DFT results

crystal & symmetry & system & functional & remark & result & experiment \\
\hline
ZrCuSi$_2$ & P4/nmm, No. 129 & - & r²SCAN & - & mean density of states in a window of roughly ±0.2 eV centred on E$_F$ 0.390 states/eV per atom & - \\
LuAuO & P4/nmm, No. 129 & - & MS0 & - & average volume per atom 16.8 Å3/atom & - \\
TiS2 & P21/c & - & GFN1-xTB (tight binding) & - & calculated minimum direct band gap 0.451 eV & - \\
Sr2AsBr & R-3m & +3.6% biaxial strain in the (0001) plane, other dimensions held & TPSS & - & calculated E$_g$ 1.48 eV & - \\
TiAl$_5$Mo$_3$Ni$_3$ & Cmm2, No. 35 & - & MACE-MPA-0 (machine-learned potential) & - & E$_{form}$ -0.36 eV/atom & - \\
Ag$_2$Ga$_2$GeO$_6$ & C2/m, No. 12 & pressure: 9 GPa & PBEsol & without LO-TO splitting & highest phonon wavenumber at q = 0 (without LO–TO splitting) 662 cm-1 & - \\
Sc$_3$Cu$_2$Zn$_3$ & P-62m, No. 189 & - & PET-OMAD-S (machine-learned potential) & - & elastic stiffness constant C$_{44}$ 51.19 GPa; isotropic Poisson ratio (VRH) 0.324; longitudinal sound speed in the polycrystalline material 4.793 km/s; isotropic aggregate V$_S$ 2.444 km/s; elastic Debye temperature θ$_D$ 318.9 K & - \\
2H-WSe$_2$ & - & - & r²SCAN+D3(BJ) & without LO-TO splitting & highest phonon wavenumber at q = 0 (without LO–TO splitting) 311 cm-1 & highest zone-centre phonon = 310 cm⁻¹ (resonant Raman scattering) \\